ZnB₂GeO₆ [R3̄, No. 148]
functional: MACE-MPA-0 (machine-learned potential)
remark: without LO-TO splitting
top optical phonon: 1190 cm⁻¹

Pb₂Cd₂S₃Te [Cm, No. 8], ε_[010] = +1.6%, uniaxial
functional: DFT (r2SCAN)
remark: doubtful: this method may have relaxed the cell to another structure than the given one; without LO-TO splitting
top optical phonon: 231 cm⁻¹

AlPdAu₆ [I4/mmm, No. 139]
functional: EAM (force field)
remark: without LO-TO splitting
top optical phonon: 231 cm⁻¹

alpha-MgSO₄, under 5 GPa
functional: PET-OMAD-S (machine-learned potential)
remark: without LO-TO splitting
top optical phonon: 1264 cm⁻¹
experiment: MgSO4 (Pnma) at ambient pressure: highest zone-centre phonon = 1256 cm⁻¹ (powder, Raman spectroscopy)

Ba₂AgAs [R3̄m, No. 166]
functional: DFT (r2SCAN)
remark: without LO-TO splitting
top optical phonon: 129 cm⁻¹

In₄GaPAs₄ [R3m, No. 160]
functional: PET-MAD-S 1.6 (machine-learned potential)
remark: without LO-TO splitting
top optical phonon: 341 cm⁻¹

Ta₃Si₄ [I4/mmm, No. 139]
functional: PET-OMat-S (machine-learned potential)
remark: without LO-TO splitting
top optical phonon: 335 cm⁻¹

IrSiSe [P2₁/c, No. 14]
functional: PET-MAD-S 1.6 (machine-learned potential)
remark: without LO-TO splitting
top optical phonon: 480 cm⁻¹